Calculated properties

Compound, Symmetry, Case, Method, Remark, Result, measured
W, -, -, DFT (PBE), -, C44 143.0 GPa; Poisson's ratio (Voigt–Reuss–Hill average) 0.292; polycrystalline longitudinal elastic wave velocity v_l 5.157 km/s; transverse sound velocity v_t of the polycrystalline aggregate 2.796 km/s; θ_D^el 367.4 K, "C44 151 GPa (bcc, single crystal, 298 K), Poisson's ratio 0.28 (polycrystal, 295 K), longitudinal speed of sound 5410 m/s, transverse speed of sound 2840 m/s (bcc), Debye temperature 310 K (3-layer polytype, calorimetric, fitted where Cm = half of 3R)"
Cd₃Hg₃Se₂Te₄, "P3m1, No. 156", -, Stillinger-Weber (force field), -, C44 17.10 GPa, -
InAlO₃, "R3̄c, No. 167", -, MACE-MPA-0 (machine-learned potential), -, C44 77.75 GPa; Poisson's ratio (Voigt–Reuss–Hill average) 0.370; polycrystalline longitudinal elastic wave velocity v_l 6.278 km/s; transverse sound velocity v_t of the polycrystalline aggregate 2.848 km/s; θ_D^el 439.9 K, -
Ti3W3Al2C4, P3m1, -, PET-OMAD-S (machine-learned potential), -, C44 146.5 GPa, -
IrCoNiSi₆, "P3m1, No. 156", -, MACE-MPA-0 (machine-learned potential), -, C44 46.98 GPa, -
2H-Ag, -, -, EAM (force field), -, C44 22.19 GPa, -
Mg3SSeTe, P3m1, -, PET-OMat-S+D3(BJ) (machine-learned potential), -, C44 11.25 GPa; Poisson's ratio (Voigt–Reuss–Hill average) 0.373; polycrystalline longitudinal elastic wave velocity v_l 4.427 km/s; transverse sound velocity v_t of the polycrystalline aggregate 1.995 km/s; θ_D^el 224.0 K, -
InBNP, "P3m1, No. 156", -, DFT (PBE), doubtful, C44 47.91 GPa; Poisson's ratio (Voigt–Reuss–Hill average) 0.256; polycrystalline longitudinal elastic wave velocity v_l 6.659 km/s; transverse sound velocity v_t of the polycrystalline aggregate 3.812 km/s; θ_D^el 521.7 K, -
SiC, "R3̄m, No. 166", -, GFN1-xTB (tight binding), -, C44 102.5 GPa; Poisson's ratio (Voigt–Reuss–Hill average) 0.238; polycrystalline longitudinal elastic wave velocity v_l 11.28 km/s; transverse sound velocity v_t of the polycrystalline aggregate 6.612 km/s; θ_D^el 962.7 K, "SiC (3C, F-43m): Debye temperature 1200 K; SiC (phase not stated): Poisson's ratio 0.14 (ceramic), longitudinal speed of sound 11.6 km/s, transverse speed of sound 7.27 km/s"
CaF2-type PtAl₂, -, -, DFT (PBE), -, C44 44.86 GPa; Poisson's ratio (Voigt–Reuss–Hill average) 0.363; polycrystalline longitudinal elastic wave velocity v_l 4.812 km/s; transverse sound velocity v_t of the polycrystalline aggregate 2.232 km/s; θ_D^el 288.2 K, -
GdNiAl₃, "I4mm, No. 107", -, MACE-MPA-0 (machine-learned potential), -, C44 54.88 GPa; Poisson's ratio (Voigt–Reuss–Hill average) 0.252; polycrystalline longitudinal elastic wave velocity v_l 5.273 km/s; transverse sound velocity v_t of the polycrystalline aggregate 3.037 km/s; θ_D^el 381.9 K, -
Li₂PbNP, "P4/mmm, No. 123", on the lattice of Li2PbNAs, PET-OMAD-S (machine-learned potential), -, C44 18.99 GPa, -
MgCdZn₂O₄, "P3m1, No. 156", P3m1 order with 30% unlike pairs, SevenNet-0 (machine-learned potential), -, "C44 26.94 GPa; maximum phonon frequency at Γ (simulation cell) 566.1 1/cm; E − E(P3m1 order, 40% unlike pairs) 2.492 meV atom⁻¹", -
Fe₅Mn, "P3̄m1, No. 164", -, MACE-MPA-0 (machine-learned potential), -, C44 54.59 GPa; Poisson's ratio (Voigt–Reuss–Hill average) 0.100; polycrystalline longitudinal elastic wave velocity v_l 4.123 km/s; transverse sound velocity v_t of the polycrystalline aggregate 2.749 km/s; θ_D^el 406.0 K, -
TiCrN₂, "P3̄m1, No. 164", -, PET-OMat-S (machine-learned potential), -, C44 155.4 GPa; Poisson's ratio (Voigt–Reuss–Hill average) 0.247; polycrystalline longitudinal elastic wave velocity v_l 8.415 km/s; transverse sound velocity v_t of the polycrystalline aggregate 4.877 km/s; θ_D^el 768.9 K, -
NbSiC₂, "P6₃mc, No. 186", -, PET-OMAD-S (machine-learned potential), -, C44 48.95 GPa; Poisson's ratio (Voigt–Reuss–Hill average) 0.325; polycrystalline longitudinal elastic wave velocity v_l 7.765 km/s; transverse sound velocity v_t of the polycrystalline aggregate 3.950 km/s; θ_D^el 572.8 K, -